DFT results

Q: What does PET-OMat-S+D3(BJ) (machine-learned potential) give for MgB₂Se₂S₂ in Cm?
A: The volume is 18.0 Å³ per atom.

Q: What does PBEsol give for Hf₂C in R3̄m?
A: The calculated band gap is 0.00 eV.

Q: What does HSE06 give for Mg₂Zn₂S₃Te in R3m (+0.75% biaxial strain in the (0001) plane)?
A: The calculated smallest direct gap is 1.283 eV, the energy relative to the unstrained cell is 0.895 meV/atom and the mean in-plane stress, positive in tension is 0.801 GPa.

Task: estimate the HISS result for Hg₂PbSSe₂ in P3m1.
Answer: calculated band gap 0.93 eV

Task: estimate the HSE06 result for Ti₂Cd in P6₃/mmc.
Answer: volume 18.5 Å³ per atom
When Ti2Cd (I4/mmm) is measured, the volume is 18.36 Å³/atom (diffraction).

Q: What does DSH give for Ge₃S₅Se in Cm?
A: The calculated smallest direct gap is 1.305 eV.

Task: estimate the r2SCAN result for InGa₂Sn in P4/mmm.
Answer: volume 22.6 Å³ per atom

Q: What does r2SCAN give for RbAu₃Si in R3m (remark: without LO-TO splitting)?
A: The highest zone-center phonon frequency is 308 cm⁻¹.

Q: What does HSE06 give for CaPdAlGe in R3m (remark: doubtful: it includes the strain energy of another functional's geometry)?
A: The formation energy is -0.70 eV per atom.

Task: estimate the LDA (VWN) result for MgAgSn in F-43m.
Answer: density of states within about 0.2 eV of the Fermi level 0.360 states/eV per atom and mean Fermi velocity 9.769 10⁵ m/s

Q: What does r2SCAN give for NbInPb in Cmcm?
A: The volume is 22.1 Å³ per atom.

Q: What does r2SCAN+rVV10 give for NaBaAgVSe₄ in I4̄?
A: The density of states within about 0.2 eV of the Fermi level is 0.432 states/eV per atom, the spin polarisation near the Fermi level is 98.97 % and the largest spin moment on one atom is 1.229 μB.

Q: What does LDA give for Al₅P₂As₃ in I4̄m2 (-2% biaxial strain in the (110) plane)?
A: The energy relative to the unstrained cell is 6.803 meV/atom and the mean in-plane stress, positive in tension is -2.609 GPa.

Task: estimate the r2SCAN+D3(BJ) result for 3R-MoS₂ in R3m (+3% uniaxial strain along [0001]).
Answer: energy relative to the unstrained cell 1.698 meV/atom and uniaxial stress, positive in tension 1.158 GPa

Q: What does HSE06 give for Ge₃Bi₂SeTe₅ in R3m?
A: The calculated band gap is 0.00 eV.

Q: What does r2SCAN give for ScAl2N3 in P-6m2 (+1.5% uniaxial strain along [1-100])?
A: The volume is 11.1 Å³ per atom.

Task: estimate the PBEsol result for Ca₄PAsBr₂ in P2/m.
Answer: calculated band gap 1.30 eV

Task: estimate the MACE-MPA-0+D3(BJ) (machine-learned potential) result for Sr₂Ga₂Si₂PN₅ in P1.
Answer: shear modulus (Hill average) 48.09 GPa, Young's modulus (Hill average) 125.4 GPa, Poisson's ratio (Hill average) 0.304, longitudinal speed of sound in a polycrystal 6.064 km/s, transverse speed of sound in a polycrystal 3.219 km/s and elastic Debye temperature 443.6 K

Task: estimate the vdW-DF-cx result for Rb2HfCl2I4 in C2/m.
Answer: hole mass (harmonic mean over directions) 1.225 m_e

Q: What does BLYP give for YInGaAlP4 in Pm?
A: The calculated smallest direct gap is 1.173 eV.

Q: What does rVV10 give for SiS in Cmc2₁ (+2% biaxial strain in the (010) plane)?
A: The volume is 22.8 Å³ per atom.

Task: estimate the vdW-DF3-opt1 result for SnGe₂ in Imm2.
Answer: volume 26.3 Å³ per atom

Q: What does r2SCAN give for RhNiMg₂ in P4/mmm?
A: The lowest optical phonon at the zone centre (negative if imaginary) is 97.37 cm⁻¹.

Task: estimate the rVV10 result for 1T-PtSe₂ (+1.5% uniaxial strain along [11-20], other dimensions held) (remark: without LO-TO splitting).
Answer: highest zone-center phonon frequency 204 cm⁻¹

Q: What does vdW-DF give for ZrInSeS in R3m?
A: The density of states within about 0.2 eV of the Fermi level is 0.503 states/eV per atom and the mean Fermi velocity is 4.288 10⁵ m/s.

Q: What does HSE06 give for InAl2P2As in I-4m2 (on the lattice of GaAl2P2As)?
A: The calculated band gap is 2.06 eV.

Q: What does r2SCAN give for VSe in P6₃/mmc (-2.4% biaxial strain in the (0001) plane) (remark: not the ground state)?
A: The net magnetic moment is 1.50 μB per atom.

Task: estimate the HISS result for LaAuO in P4/nmm (remark: without LO-TO splitting).
Answer: highest zone-center phonon frequency 457 cm⁻¹

Q: What does PBE0+SOC give for LuSc3S4F4 in I4mm?
A: The volume is 14.1 Å³ per atom.

Q: What does HSE06+D3 give for Sn2SiS2Se4 in P3m1 (at 2 GPa)?
A: The calculated band gap is 0.86 eV.

Task: estimate the vdW-DF-cx result for AlZr₂Au₃ in P4/mmm.
Answer: formation energy -0.53 eV per atom

Task: estimate the r2SCAN+rVV10 result for TiW₂ in Fd3̄m.
Answer: formation energy 0.06 eV per atom